[DFT-HSE06] C38-type AlMnGe, -0.5% uniaxial strain along [100]: electronic DOS in a window of about ±0.2 eV centered on the Fermi energy = 0.263 states/eV per atom, degree of spin polarisation around E_F = -13.42 %, largest single-site spin moment (m_max) = 3.836 μ_B; vs measured: unstrained AlMnGe (P4/nmm): ordered moment 1.4 μB (powder, for Mn, neutron diffraction)
[DFT-r2SCAN] K₂TeBr₄I₂ (space group C2/m), -2% biaxial strain in the (010) plane: directional harmonic mean hole mass ⟨1/m_h*⟩⁻¹ = 1.056 mₑ, E_strained − E_unstrained = 2.194 meV per atom, mean in-plane normal stress in the tension-positive convention = -0.439 GPa
[HISS] Pt₄Sr₃BaTe₄ (space group C2/m), +0.5% uniaxial strain along [010]: mean atomic volume = 27 Å3/atom
[N12] Rh₃VCa₂ (space group R-3m): electronic DOS in a window of about ±0.4 eV centered on the Fermi energy = 0.776 states/eV per atom
[DFT-PBEsol] EuNiSn3 (space group I4mm), +0.8% biaxial strain in the (001) plane: lattice strain Δd/d_0 of the (001) planes = -0.751 %
[PET-OMAD-S (machine-learned potential)] Al₂In₂ScAs₅ (space group R3m): C44 = 2.58 GPa, isotropic Poisson ratio (VRH) = 0.411
[PET-OMat-S (machine-learned potential)] Al₂Mg₃Co₆Si (space group Immm), at 4.5 GPa: mean atomic volume = 12 Å3/atom
[PBEsol+DMFT] LaMn2SiN (space group Cmcm), -0.75% uniaxial strain along [100]: maximum PM-phase persistent d-shell moment = 3.533 μ_B, instantaneous d-shell moment (maximum over sites) = 3.745 μ_B
[DFT-HSE06] Au4SnGeSb2 (space group Imma), Imma order with 46% unlike pairs (remark: doubtful: it includes the strain energy of another functional's geometry): formation energy from the elements = 0.1 eV per atom
[DFT-PBEsol] In₃AuNi (space group P2/m): formation energy from the elements = -0.2 eV per atom
[HSEsol] Mn2IrCo2PtAl2 (space group P-4m2): mean atomic volume = 13 Å3/atom
[DFT-PBEsol] TiCaN₂ (space group I4₁/amd): mean atomic volume = 11 Å3/atom; vs measured: TiCaN2 (Pmmn): volume 13.41 Å³/atom (293 K, diffraction)
[DFT-PBEsol] CrPd6Au2 (space group C2/m) (remark: not the ground state): mean atomic volume = 15 Å3/atom
[HSE06+D3(BJ)] ZrNbSn2S8 (space group Pm) (remark: doubtful: it includes the strain energy of another functional's geometry): formation energy from the elements = -1.0 eV per atom
[HSE12] Sr₂Pb₂Mg₂P₂BiSb (space group Cm), on the lattice of Sr2Ca2Mg2P2BiSb: calculated smallest valence-to-conduction band gap at the same k-point = 1.255 eV
[DFT-PBEsol] Ga₈Mn₃Hf (space group P3m1): electronic DOS in a window of about ±0.4 eV centered on the Fermi energy = 0.475 states/eV per atom, degree of spin polarisation around E_F = -1.32 %, largest single-site spin moment (m_max) = 3.283 μ_B
[DFT-PBEsol] Cs3Ag2Cl3IBr (space group I-4m2): calculated electronic band gap = 1.6 eV
[PET-OMat-S (machine-learned potential)] GaZnNi₄Hf₂ (space group P312): VRH shear modulus G = 60.67 GPa, Hill-averaged Young's modulus = 161.4 GPa, max. Γ phonon freq. (computed cell) = 260.2 1/cm, relative energy vs. P-3m1 ordering = 1.884 meV per atom, isotropic Poisson ratio (VRH) = 0.330, longitudinal sound velocity v_l (polycrystalline) = 4.772 km s⁻¹
[HISS] GaPd₆Zr (space group Cmmm), P4/mmm order: electronic DOS in a window of about ±0.4 eV centered on the Fermi energy = 0.167 states/eV per atom
[WC] fcc Co, -3% uniaxial strain along [001], other dimensions held: electronic DOS in a window of about ±0.2 eV centered on the Fermi energy = 1.130 states/eV per atom, ⟨v_F⟩ = 3.772 10⁵ m/s, degree of spin polarisation around E_F = -70.69 %, largest single-site spin moment (m_max) = 1.630 μ_B; vs measured: Co (cubic close-packed (fcc), nanocrystalline, Fm-3m): ordered moment 1.8 μB (film, 21.6 nm, for Co, 300 K, SQUID magnetometry)
[vdW-DF-C09] AsO₂ (space group Pmna), at 3 GPa: electronic DOS in a window of about ±0.4 eV centered on the Fermi energy = 0.040 states/eV per atom
[DFT-PBEsol] CaIn2Pb (space group P4/mmm): mean atomic volume = 26 Å3/atom
[DFT-HSE06] Cr₇CaO₁₂ (space group Im-3): total magnetic moment per atom = 1.0 μB per atom
[DFT-HSE06] La2LiAuIn4 (space group Amm2): calculated electronic band gap = 0.0 eV